Calculated properties

Ba3ZnO4 in Amm2; MS1; volume: 22 Å³ per atom
TaW<sub>2</sub>Ti<sub>4</sub>V<sub>2</sub> in C2/m, #12; DFT-r2SCAN; volume: 16 Å³ per atom
Hf<sub>5</sub>Pd in Cmmm, #65; DFT-PBEsol; volume: 20 Å³ per atom
Mn in Pm-3n, #223; SevenNet-l3i5 (machine-learned potential); volume: 11 Å³ per atom [experimental value: Mn (I-43m): volume = 12.21 Å³/atom (298 K, diffraction)]
Ca2PdPt5Al4 in Cmmm; HSEsol; volume: 17 Å³ per atom
LaCo<sub>12</sub>B<sub>6</sub> in R-3m, #166; DFT-HSE06 (remark: doubtful); volume: 11 Å³ per atom
V<sub>2</sub>Pt<sub>3</sub> in Immm, #71, pressure: 6 GPa; DFT-r2SCAN; volume: 14 Å³ per atom
ordered In<sub>0.8</sub>Al<sub>0.2</sub>P<sub>0.4</sub>As<sub>0.6</sub> in R3m, #160; MACE-MPA-0 (machine-learned potential); volume: 27 Å³ per atom
La<sub>2</sub>Y<sub>2</sub>In<sub>2</sub>O in I4/mmm, #139; DFT-PBEsol; volume: 26 Å³ per atom
MgZrCo<sub>2</sub> in Fm-3m, #225, +3% isotropic strain within the (110) plane; EAM (force field); volume: 17 Å³ per atom
ZnHfN2 in I41/amd; PET-MAD-S 1.6 (machine-learned potential); volume: 11 Å³ per atom
Sb<sub>3</sub>Se<sub>4</sub> in R-3m, #166; rev-vdW-DF2; volume: 27 Å³ per atom
C<sub>7</sub>H<sub>8</sub>O<sub>2</sub>Se in P-1, #2; r2SCAN+D3(BJ); volume: 10 Å³ per atom
ordered In<sub>0.125</sub>Al<sub>0.875</sub>As<sub>0.875</sub>P<sub>0.125</sub> in Cm, #8, +1.5% isotropic strain within the (100) plane; DFT-r2SCAN; volume: 24 Å³ per atom
RuCo<sub>2</sub>IrRh<sub>2</sub>Al<sub>6</sub> in Pmm2, #25, Pmm2-type order, 33% pairs of dissimilar atoms; DFT-r2SCAN; volume: 13 Å³ per atom
Sc<sub>4</sub>CoAu<sub>2</sub>Ga in R-3m, #166; DFT-PBEsol; volume: 18 Å³ per atom
TiNb2CrN4 in R3m; DFT-HSE06 (remark: doubtful); volume: 10 Å³ per atom
Ta<sub>2</sub>Nb<sub>3</sub>Pt in Cmmm, #65; DFT-PBEsol; volume: 17 Å³ per atom
CoNiCuAl<sub>2</sub> in P3m1, #156; PET-OMat-S (machine-learned potential); volume: 13 Å³ per atom
HfTaAg in P4/nmm, #129; DFT-r2SCAN; volume: 19 Å³ per atom
AlB<sub>3</sub>As<sub>4</sub> in R3m, #160, [1-100] axis strained uniaxially by +3%; MACE-MPA-0 (machine-learned potential); volume: 16 Å³ per atom
SnAu in R-3m, #166; DFT-HSE06 (remark: doubtful: it relaxed to a cell whose proportions differ from the given one's by over 8%); volume: 22 Å³ per atom [experimental value: SnAu (P63/mmc): volume = 22.35 Å³/atom (diffraction)]
CoNiGeSi<sub>3</sub> in R3m, #160; DFT-PBEsol; volume: 13 Å³ per atom
Si<sub>3</sub>O<sub>4</sub> in Pbam, #55; DFT-r2SCAN; volume: 10 Å³ per atom